Si<sub>2</sub>CGe(11-20) in P3m1, no. 156, 8.5 Å thick film
functional: DFT (PBEsol)
work function Φ: 4.4 eV

FeCl2 in P42/mnm, (100) surface, 11.9 Å film
functional: DFT (PBE)
remark: not the ground state
work function Φ: 5.6 eV

Rh-Al compound RhAl<sub>3</sub> in P4/mmm, no. 123, (110) facet, 6.0 Å thick film
functional: DFT (PBEsol)
work function Φ: 4.6 eV

L12 TiPd<sub>3</sub>(111), 8.9 Å thick film
functional: DFT (PBEsol)
work function Φ: 5.1 eV

silver chromium sulfide (AgCrS<sub>2</sub>) in R3m, no. 160, (11-20) facet, 5.2 Å thick film
functional: DFT (PBEsol)
work function Φ: 5.0 eV

delta-TiN(110), 7.5 Å thick film
functional: rVV10
work function Φ: 3.4 eV
measured: TiN (Fm-3m): work function 3.74 eV (approximate value)

fct PtFe(110), 5.7 Å thick film
functional: DFT (PBEsol)
work function Φ: 5.1 eV

TaAsBr in R3m, no. 160, 2D slab, 4-layer stack
functional: PBE+rVV10L
remark: doubtful
work function Φ: 3.9 eV

SrBiS2F, As substituting for S (4-fold site) in a sheet, 25% As
functional: rev-vdW-DF2
remark: doubtful
work function Φ: 5.4 eV

rocksalt HfN(110), 4.8 Å thick film
functional: DFT (PBEsol)
work function Φ: 3.7 eV
measured: HfN (Fm-3m): work function 3.7 eV

CoNiSi2, (110) film, about 9 Å thick ({110} on the underlying tetragonal axes), with Cu for the outermost Co
functional: DFT (PBEsol)
work function Φ: 4.7 eV

PdSeS(001) in P2<sub>1</sub>/c, no. 14, 5.7 Å thick film
functional: DFT (PBEsol)
work function Φ: 4.9 eV

In-Au-Pd-Sn compound InAuPdSn in P3m1, no. 156, (11-20) facet, 6.3 Å thick film
functional: DFT (r2SCAN)
work function Φ: 4.5 eV

Ag-Cu-Sn compound Ag<sub>2</sub>CuSn in Pmn2<sub>1</sub>, no. 31, (100) facet, 6.9 Å thick film
functional: optB88-vdW
work function Φ: 4.5 eV

cubic TiC(001), 10.7 Å thick film
functional: WC
work function Φ: 4.7 eV
measured: work function 3.8 eV ((001) face, experiment quoted from Oshima et al.)

VPBr in P63mc, sheet, 4 layers
functional: r²SCAN+rVV10
remark: doubtful
work function Φ: 5.5 eV

Li-In-Ga compound Li<sub>3</sub>InGa, (11-20)-cut slab, t ≈ 9 Å, outermost In atoms replaced with Al
functional: DFT (PBE)
work function Φ: 3.7 eV

As2Se3, neutral Se-on-As antisite (6-fold site) in a sheet, 30-atom cell
functional: DFT (PBE)
work function Φ: 4.3 eV

Bi<sub>4</sub>PO<sub>4</sub>Cl(010) in C2/m, no. 12, 5.8 Å thick film
functional: DFT (PBE)
remark: doubtful
work function Φ: 3.6 eV

brucite-type H<sub>2</sub>FeO<sub>2</sub>, 2D slab, 2-layer stack
functional: rev-vdW-DF2
work function Φ: 2.1 eV

beta-Sn(101), 14.2 Å thick film
functional: WC
work function Φ: 4.0 eV
measured: Sn (I41/amd): work function 4.38 eV (average of many determinations)

AuIn2, (111) film, about 11 Å thick
functional: DFT (PBEsol)
work function Φ: 4.2 eV

tantalum platinum silicide (TaPtSi<sub>2</sub>) in Pmn2<sub>1</sub>, no. 31, (100) facet, 3.5 Å thick film
functional: DFT (PBE)
work function Φ: 4.4 eV

SnBiSbTe4, neutral Sn vacancy in a sheet, 28-atom cell
functional: DFT (PBE)
remark: doubtful
work function Φ: 5.1 eV

2H-VS<sub>2</sub>, 2D slab, 2-layer stack
functional: DFT (LDA)
remark: doubtful
work function Φ: 6.2 eV

W-Mo compound WMo in Cmme, no. 67, (110) facet, 6.4 Å thick film
functional: DFT (PBEsol)
work function Φ: 4.3 eV

indium aluminum telluride (InAlTe<sub>3</sub>) in R-3, no. 148, (0001) facet, 13.0 Å thick film
functional: PBE+D3(BJ)
remark: doubtful
work function Φ: 5.4 eV

Ag3In, (111) film, about 10 Å thick, with Li for the outermost Ag
functional: PBE+D3(BJ)
work function Φ: 3.6 eV

NbNiAl2 in I-4m2, (100) surface, 3.8 Å film
functional: DFT (PBEsol)
work function Φ: 4.0 eV

PdPtSbI(11-20) in P3m1, no. 156, 4.2 Å thick film
functional: DFT (PBE)
work function Φ: 4.4 eV

NbSSe, sheet, under +1% of biaxial strain in its plane
functional: optB88-vdW
remark: doubtful
work function Φ: 5.9 eV

L12 Pd3Fe in Pm-3m, (111) surface, 8.8 Å film
functional: DFT (PBEsol)
work function Φ: 5.1 eV